hexagonal close-packed K by DFT (PBEsol) => near-Fermi-level density of states (DOS, window half-width ≈ 0.2 eV) 0.747 states/eV per atom, ⟨v_F⟩ 7.897 10⁵ m/s, Hill shear modulus 1.40 GPa, modulus of elasticity (Hill average) 3.74 GPa, c11 6.09 GPa, c12 3.65 GPa [observed: K (Im-3m): Young's modulus = 3.52 GPa; K (phase not stated): shear modulus = 1.3 GPa (90 K, low reliability)]
MgScPtRh (space group F-43m) by r2SCAN meta-GGA => lowest ω_opt(Γ) (< 0 if imaginary) 135.3 1/cm, λ 0.164, electronic mean free path at T = 300 K 20.49 nm
Mo, -0.8% biaxial strain in the (111) plane by revTPSS => V/N 15.4 Å3/atom [observed: unstrained Mo (Im-3m): volume = 15.57 Å³/atom (diffraction)]
CdBi2PbO6 (space group R3) by SCAN+rVV10 => computed bandgap 2.10 eV